Mn11Pb8 (Pnma) by r2SCAN → density 9.34 g/cm3, signed distance to the hull of all other phases (positive above) 182 meV per atom, E_coh 2.87 eV per atom, total DOS at the Fermi energy 0.27 per eV per atom
Bi7HfSb24S48 (Cm) by r²SCAN+rVV10 → magnetic moment per atom 0.00 μ_B/atom
Ti4GeN2 (Cmcm), interstitial Al by r2SCAN → Al-induced change in net cell magnetic moment (one atom added) 0.00 μB
Ba2Rh2Sn (0 0 1) (Immm) by r2SCAN → vacuum work function 1.65 eV
Ba12V4O19 (P4/m) by r2SCAN (remark: the magnetic order is undecided) → max. atomic moment 0.84 μB, volume magnetization μ_0M 0.07 T, spin polarization ratio at the Fermi energy (absolute value) 100 %, energy by which FM order is favored over the best competing order 5 meV per magnetic atom
HfMnIr2 (P4/mmm) by r2SCAN → bulk modulus K 220 GPa
ScHf2N2 (Immm), dilute Nb dopant by r2SCAN → dissolution energy of niobium 0.28 eV, niobium solution energy E_sol at saturation 0.28 eV, Nb impurity relaxation volume Ω_rel -3.1 Å3
monoclinic Y2MoO6 by r2SCAN → electron polaron level depth (E_CBM − ε_pol) 1.67 eV, stabilization energy due to electron self-trapping 0.76 eV, energy gain from electron self-localization on a metal or metalloid atom 0.76 eV
Tb2OsAl4Si2 (I4/mmm) by r2SCAN → G 63 GPa, Young's modulus 156 GPa
Mg2HgTe3 (Cc) by the study of doping limits (r²SCAN+rVV10, against HSE06's band edges) → n-type Fermi-level limit below E_C 0.30 eV, p-type Fermi level limit above E_v 0.25 eV, higher of the two doping limits, each measured into the gap from its band edge 0.30 eV
Ba5(BO3)3(CN) (C2221), (001) surface by r2SCAN → surface energy 0.65 J/m^2
CuNbO3F (P-1) by r²SCAN+U → density 5.35 g/cm3, signed distance to the hull of all other phases (positive above) 40 meV per atom
PdAl3 (1 1 -1) (P21/m) by r2SCAN → surface energy 1.07 J/m^2
Be2GeSiP4 (I-4) by HSE06 → theoretical direct band gap 1.91 eV, density 2.97 g/cm3, signed distance to the hull of all other phases (positive above) 1 meV per atom
La5Ge2C2 (Pbam) by r²SCAN+rVV10 → volume per atom 25.3 Å^3/atom; vs measured: volume 27.27 Å³/atom (diffraction)
PuNiC2 (1 0 2) (Amm2) by r2SCAN → surface energy 1.47 J/m^2